Computed values

With DFT-LDA, we obtain for a sheet of VSnS4 (space group P2/m) (2 layers) (remark: doubtful: the cells may differ in a second way, such as a distortion that only some of them made, so their differences needn't come from the stated change) a net moment of 0.1 μB per atom.
With PET-MAD-S 1.6+D3(BJ) (machine-learned potential), we obtain for a sheet of BiSbTe3 (space group Cm) (1 layer) a cleavage energy of 0.3 J/m².
With WC, we obtain for NaCl-type YP a volume of 22 Å³ per atom. In experiments on YP (Fm-3m), the volume is 22.57 Å³/atom (diffraction).
Calculations on Ga3Al2PAs4 (space group Cm, No. 8) with PET-OMat-S (machine-learned potential) yield a bulk modulus of 65 GPa.
With GGA-PBEsol, we obtain for the (010) surface of HfMoP2 (space group Imm2) (6.8 Å film) a density of states within about 0.2 eV of the Fermi level of 0.654 states/eV per atom.
With DFT-LDA, we obtain for NbMoB4 (space group Pmmm, No. 47) a density of states within about 0.4 eV of the Fermi level of 0.408 states/eV per atom.
Calculations on Ti3GeO8 (space group P3m1, No. 156) with HSE (remark: doubtful: it includes the strain energy of another functional's geometry) yield an energy of mixing from TiO2 and GeO2 in the P63/mmc structure of -25.63 meV/atom.
Calculations on a neutral Te_Sb center in Sb2Te3 (space group R-3m, No. 166) ((0001) biaxial strain ε = -1%, 35-atom cell, Sb-rich limit) with PBE+D3(BJ) yield a defect formation energy of 1.1 eV.
With GGA-PBE, we obtain for the W2MoN3(010) surface (space group Cm, No. 8) (film 7.2 angstroms in thickness) a surface energy of 1.8 J/m².
Calculations on Sc4AlGaN6 (space group Cmmm) with revTPSS yield a hole mass (harmonic mean over directions) of 0.341 m_e and an energy of mixing from Sc2GaN3 and Sc2AlN3 in the I4/mmm structure of 1.385 meV/atom.
Calculations on a Cu_Pt center in PtAl2 (space group I4/mmm, No. 139) ((001)-oriented, in-plane biaxial strain of +1%, 1 of 8 sites doped) with GGA-PBEsol yield a density of states within about 0.4 eV of the Fermi level of 0.391 states/eV per atom.
Calculations on Cd3MgZn2S4Se2 (space group P3m1) with GGA-PBE yield a lattice constant a of 4.115 Å and a lattice constant c of 20.26 Å.
Calculations on the ordered Ge0.25Si0.75O2(001) surface (space group Immm, No. 71) (film 9.2 angstroms in thickness) with rigid-ion Morse (force field) yield a surface energy of 1.9 J/m².
Calculations on Hf3CN2 (space group P-3m1, No. 164) with BLYP yield a density of states within about 0.4 eV of the Fermi level of 0.273 states/eV per atom.
Calculations on a neutral C_Al center in Ti4CdAlC2 (space group P-6m2, No. 187) (pure-element reservoirs, 32-atom supercell) with MACE-MPA-0 (machine-learned potential) yield a defect formation energy of 3.5 eV.
With PBE+D3(BJ), we obtain for TiSnS4 (space group P2/m, No. 10) a density of states within about 0.4 eV of the Fermi level of 0.199 states/eV per atom.
Calculations on ordered Mg0.25Zn0.75O (space group P-43m, No. 215) with PET-MAD-S 1.6 (machine-learned potential) yield a highest zone-centre vibration of the computed cell of 545.1 cm⁻¹ and an energy of mixing from ZnO and MgO in the F-43m structure of -4.195 meV/atom.
Calculations on MnVCS (space group P3m1, No. 156) with GGA-PBEsol yield a density of states within about 0.4 eV of the Fermi level of 0.739 states/eV per atom, a spin polarisation near the Fermi level of 8.64 % and a largest spin moment on one atom of 1.908 μB.
With GGA-PBEsol, we obtain for the LaRu2P2(101) surface (space group I4/mmm, No. 139) (film 11.3 angstroms in thickness) a density of states within about 0.2 eV of the Fermi level of 0.718 states/eV per atom.
With r²SCAN, we obtain for a Sb_Sn center in SnGeSiN4 (space group P21/m, No. 11) (1 out of 4) a lattice constant a of 8.167 Å, a lattice constant b of 3.114 Å, a lattice constant c of 8.226 Å, a mean distance from the doped site to its 4 nearest neighbours of 2.048 Å and a change in volume per atom of 1.140 %.
With GGA-PBEsol, we obtain for a neutral Te-on-Cr antisite (6-fold site) in a sheet of VCr2SeSTe4 (27-atom cell) (remark: not the ground state; doubtful) a work function of 4.8 eV.
With PET-OMat-S (machine-learned potential), we obtain for ScAuGe (space group F-43m, No. 216) a bulk modulus of 102 GPa.
Calculations on a Cu_Zn center in MgHgZn2Te4 (space group P-4m2, No. 115) (1 out of 8) with GGA-PBEsol yield a calculated widest gap near the Fermi level of 0.443 eV and a calculated gap between filled and empty levels of 0.000 eV.
With GGA-PBE, we obtain for stishovite (SiO2) a calculated widest gap near the Fermi level of 5.075 eV and a calculated gap between filled and empty levels of 5.075 eV. In experiments on it, the optical gap is 8.75 eV (single crystal, 290 K, optical absorption threshold).